DFT results

Crystal & Space group & Case & Theory & Remark & Result & measured \\
\hline
TiZrCN & R3m & B replacing N (B_{N}) (next to 6 Ti), 12.5% B & rev-vdW-DF2 & - & density of states within about 0.4 eV of the Fermi level 0.290 states/eV per atom & - \\
magnesium metagermanate & C2/m & - & DFT (PBEsol) & - & volume 10 Å³/atom & MgGeO3 (C2/c): volume = 10.88 Å³/atom (293 K, diffraction) \\
Hf4CP4 (100) & I4/mmm & 4.5 Å film & DFT (PBE) & - & ionization energy 4.5 eV & - \\
γ-brass Au5Cd8 & - & neutral Au self-interstitial (Au_{i}), 26-atom cell, Cd-rich & PET-OMat-S (machine-learned potential) & - & formation energy 0.3 eV & - \\
TiSnS4 & Cm & two-dimensional structure, 1 layer & PBE+D3(BJ) & doubtful: the gap is so narrow that the bands may be crossed or inverted & calculated band gap 0.0 eV & - \\
PtNiAl3 & P3m1 & - & DFT (PBEsol) & doubtful: it includes the strain energy of another functional's geometry & formation energy -0.8 eV/atom & - \\
AlSb & - & (110) film, about 9 Å thick & HSE06@PBE & - & calculated band gap 1.4 eV & - \\
ScGaAl6N8 & P1 & - & PET-OMAD-S (machine-learned potential) & - & bulk modulus 187 GPa & - \\